Calculated properties

* Sc3GeTe [P4/nmm, tetragonal]: r²SCAN compression modulus 72 GPa
* Ni3Ga2Ge [P-3m1]: r²SCAN compression modulus 169 GPa
* Ba35GeO36 [P3m1, trigonal]: r²SCAN compression modulus 68 GPa
* NaCoTiO4 [Pmmn, orthorhombic]: r²SCAN compression modulus 93 GPa
* Ba2C3 [C2/m, monoclinic]: r²SCAN compression modulus 49 GPa
* inverse spinel Mg2SnO4 [Imma, orthorhombic]: r²SCAN compression modulus 147 GPa
* LiScCuAl [F-43m, cubic]: r²SCAN compression modulus 86 GPa
* NaIn5Se8 [F-43m, cubic]: r2SCAN+rVV10 compression modulus 54 GPa
* Sc2Sn3Cl12 [Pm, monoclinic]: r2SCAN+rVV10 compression modulus 15 GPa
* Cu3Sc2AlO6 [C2/m, monoclinic]: r²SCAN compression modulus 160 GPa
* BiSb3O6 [P4332, cubic]: r2SCAN+rVV10 compression modulus 30 GPa
* CuAlGe2N4 [Pc]: r²SCAN compression modulus 197 GPa
* Ge20Si3 [Pm-3n, cubic]: r²SCAN compression modulus 65 GPa
* Sc2Nb2N5H [C2]: r²SCAN compression modulus 210 GPa
* Ca3ScAlSiS8 [Pc, monoclinic]: r²SCAN compression modulus 50 GPa
* LiCo2Ni [Immm]: r²SCAN compression modulus 114 GPa
* Sr9Bi2Te6 [P-3m1, trigonal]: r2SCAN+rVV10 compression modulus 32 GPa
* CsCl-type LaTl [Pm-3m, cubic]: r2SCAN+rVV10 compression modulus 55 GPa
* Co3Si [P63/mmc, hexagonal]: r²SCAN compression modulus 217 GPa
* Mg9Zn3GeSe13 [R3]: r²SCAN compression modulus 51 GPa
* Ru2AlGe2 [I4/mmm]: r²SCAN compression modulus 190 GPa
* Ti4Sn2O9 [C2, monoclinic]: r²SCAN compression modulus 36 GPa
* RbYS2 [R-3m, rhombohedral]: r2SCAN+rVV10 compression modulus 49 GPa
* Y3Al4Si5 [R-3m, rhombohedral]: r²SCAN compression modulus 79 GPa
* Na2AgZn2TaO6 [C2/m, monoclinic]: r²SCAN compression modulus 121 GPa
* Ca4Ta2O9 [P21/c, monoclinic]: r²SCAN compression modulus 141 GPa
* RhBi2 [P31m]: r²SCAN compression modulus 41 GPa
* W7ReSi4 [P4mm, tetragonal]: r²SCAN compression modulus 285 GPa
* layered LiFeO2: r2SCAN+U compression modulus 131 GPa [experiment: LiFeO2 (disordered rock salt, Fm-3m): bulk modulus = 152.8 GPa (300 K, synchrotron powder XRD)]
* AgInGeS4 [Pnma, orthorhombic]: r²SCAN compression modulus 62 GPa
* CaMoB4 [Pbam]: r²SCAN compression modulus 186 GPa
* GdNb2O6 [P-1, triclinic]: r2SCAN+rVV10 compression modulus 128 GPa